Simulation summary

Task: estimate the r2SCAN result for a (101)-cut slab of Ga1 Pt3 (ca. 9 Å thick, outermost platinum exchanged for palladium).
Answer: work function φ 4.9 eV

Task: estimate the WC result for a monoclinic Mg8 Ni1 Pt2(110) slab (C2/m, no. 12) (film 8.5 angstroms in thickness) (remark: doubtful: it includes the strain energy of another functional's geometry).
Answer: surface energy γ 1.2 J m-2

Q: What does HSE06 give for the (100) surface of Sr2Pd2Ag (P4/mbm) (11.1 Å film) (remark: doubtful: it includes the strain energy of another functional's geometry)?
A: The surface energy γ is 0.7 J m-2.

Task: estimate the r2SCAN result for Pb substituting for Al in Cd4Al6O12Te (I-43m) (1 in 12).
Answer: lattice constant a 9.064 Å, mean distance between the dopant and its 4 nearest neighbours 2.160 Å and relative change in volume per atom 2.932 %

Q: What does PBEsol give for the (100) surface of U2Pt2In (P4/mbm) (3.8 Å film) (remark: not the ground state)?
A: The density of electronic states g(E) within roughly 0.2 eV on either side of the Fermi level is 2.596 states/eV per atom, the degree of spin polarisation around E<sub>F</sub> is 56.69 % and the largest atomic spin magnetic moment is 2.099 Bohr magnetons.

Q: What does PET-OMat-S (machine-learned potential) give for tetragonal C1 Nb1 Ru1 (P4/nmm, no. 129)?
A: The shear modulus (VRH average) is 125.1 GPa, the modulus of elasticity (Hill average) is 325.7 GPa, the elastic stiffness c11 is 386.7 GPa, the elastic stiffness c12 is 242.9 GPa, the elastic stiffness c13 is 175.3 GPa and the elastic stiffness c33 is 513.8 GPa.

Task: estimate the HSE06 result for a monoclinic Al1 Ga1 In2 Se6(010) slab (C2/c, no. 15) (film 8.2 angstroms in thickness).
Answer: valence band maximum below the vacuum level 6.2 eV

Task: estimate the PBEsol result for a V<sub>Si</sub>[0] center (site 1 of 10) in monoclinic C1 Si10 Sn1 (Pm, no. 6) (48-atom cell, chemical potentials of the pure elements).
Answer: E<sub>f</sub> 2.3 eV

Task: estimate the PBEsol result for Ge substituting for Sn in MgGa2SnN4 (I-42m) (1 in 4).
Answer: energy of substitution -1.0 eV

Task: estimate the PBEsol result for monoclinic Cl4 I1 Rb5 (C2/m, no. 12).
Answer: formation enthalpy -1.9 eV atom⁻¹

Task: estimate the BEEF-vdW result for a V<sub>Ni</sub>[0] center in tetragonal Al4 Co2 Cu1 Ni1 (P4/mmm, no. 123) (supercell of 32 atoms).
Answer: density of electronic states g(E) within roughly 0.4 eV on either side of the Fermi level 0.484 states/eV per atom, degree of spin polarisation around E<sub>F</sub> -7.68 % and largest atomic spin magnetic moment 0.583 Bohr magnetons

Q: What does HSE06 give for Zr2NbAg (P4/mmm)?
A: The density of electronic states g(E) within roughly 0.2 eV on either side of the Fermi level is 0.819 states/eV per atom and the avg. Fermi velocity v<sub>F</sub> is 4.372 10⁵ m/s.

Task: estimate the HSE06 result for tetragonal Ni5 Pd4 (I4/mmm, no. 139).
Answer: density of electronic states g(E) within roughly 0.4 eV on either side of the Fermi level 0.404 states/eV per atom, degree of spin polarisation around E<sub>F</sub> -47.09 % and largest atomic spin magnetic moment 1.025 Bohr magnetons

Q: What does SOGGA11 give for a V<sub>Nb</sub>[0] center in orthorhombic As2 Nb1 Ta1 (Imm2, no. 44) (36-atom supercell at -2.4% (001) epitaxial strain, {001} in tetragonal indexing) (remark: doubtful)?
A: The total spin magnetic moment of the cell is 0.001 Bohr magnetons and the largest atomic spin magnetic moment is 0.000 Bohr magnetons.

Task: estimate the PET-OMat-S (machine-learned potential) result for the (010) surface of LaAu3Ge (Cm) (6.5 Å film).
Answer: surface energy γ 0.8 J m-2

Task: estimate the r2SCAN result for triclinic Ag4 In4 S3 Se5 (P1, no. 1).
Answer: atomic volume 27 A^3/atom

Q: What does LDA give for As substituting for C in RbAgC2 (P4/mmm) (1 in 16)?
A: The calculated largest energy gap near the Fermi level is 1.762 eV and the calculated E<sub>LUMO</sub> − E<sub>HOMO</sub> is 0.000 eV.

Q: What does PBEsol give for L12 Ni3Fe (Pm-3m)?
A: The density of electronic states g(E) within roughly 0.4 eV on either side of the Fermi level is 0.863 states/eV per atom, the degree of spin polarisation around E<sub>F</sub> is -59.82 % and the largest atomic spin magnetic moment is 2.871 Bohr magnetons.
In experiments on it, the ordered moment is 2.75 μB (for Fe, neutron diffraction).

Task: estimate the rev-vdW-DF2 result for a rhombohedral Al4 Ni1 Pt1 Ru2(11-20) slab (R-3m, no. 166) (film 10.5 angstroms in thickness) (remark: doubtful).
Answer: density of electronic states g(E) within roughly 0.2 eV on either side of the Fermi level 0.378 states/eV per atom

Task: estimate the EAM (force field) result for an orthorhombic Ag2 Al4 Cu1(010) slab (Imm2, no. 44) (film 5.8 angstroms in thickness) (remark: doubtful: the cell's symmetry or starting geometry may have kept it from a lower structure).
Answer: surface energy γ 1.1 J m-2

Task: estimate the PBEsol result for tetragonal Co3 Hf2 Zr1 (P4/mmm, no. 123) (remark: doubtful).
Answer: magnetic moment 0.2 Bohr magnetons per atom

Q: What does PBEsol give for orthorhombic barium metaniobate (Pbam, no. 55)?
A: The formation enthalpy is -2.9 eV atom⁻¹.

Task: estimate the SevenNet-0 (machine-learned potential) result for Ti substituting for Nb in A15 Nb3Sn (Pm-3n) (1 in 24).
Answer: energy of substitution -0.3 eV

Q: What does rMGGAC give for the (100) surface of AgIBr2 (C2/m) (3.7 Å film)?
A: The valence band maximum below the vacuum level is 5.9 eV.

Q: What does rev-vdW-DF2 give for 1T'-molybdenum(IV) telluride (remark: doubtful: it includes the strain energy of another functional's geometry)?
A: The formation enthalpy is -0.2 eV atom⁻¹.
When it is measured, the formation enthalpy is -84 kJ/mol (powder, 298.15 K, quoted from O'Hare and Hope).

Q: What does HSE06 give for rhombohedral chromium aluminium carbide (R3m, no. 160)?
A: The calculated energy gap is 0.0 eV.
In the lab, Cr2AlC (P63/mmc) shows a band gap of 0 eV (a metal, no gap).

Q: What does HISS give for a V<sub>Al</sub>[0] center in tetragonal Al2 Fe1 Mn1 Rh2 Ti2 (P-4m2, no. 115) (supercell of 32 atoms)?
A: The density of electronic states g(E) within roughly 0.4 eV on either side of the Fermi level is 0.178 states/eV per atom, the degree of spin polarisation around E<sub>F</sub> is -13.22 %, the total spin magnetic moment of the cell is 6.919 Bohr magnetons and the largest atomic spin magnetic moment is 4.116 Bohr magnetons.

Q: What does rVV10 give for a S<sub>Te</sub>[0] center (site 2 of 3) in trigonal In8 S1 Se4 Te3 (P3m1, no. 156) (48-atom cell, chemical potentials of the pure elements)?
A: The E<sub>f</sub> is -0.7 eV.

Q: What does PBEsol give for the (110) surface of Ti2Ru3Ni2Al3 (P4mm) (8.5 Å film)?
A: The surface energy γ is 2.3 J m-2.

Q: What does r2SCAN give for a N<sub>O</sub> center (site 1 of 9) in triclinic O9 S2 U1 (P-1, no. 2) (1/18 substitution)?
A: The total spin magnetic moment of the cell is 0.999 Bohr magnetons and the largest atomic spin magnetic moment is 0.562 Bohr magnetons.

Task: estimate the MS-B86bl result for orthorhombic Al4 As3 In1 Sb2 (Imm2, no. 44).
Answer: m<sub>e</sub>* 0.14 m_e

Q: What does HISS give for the (100) surface of NbWMo4 (Cmm2) (7.9 Å film)?
A: The work function φ is 3.8 eV.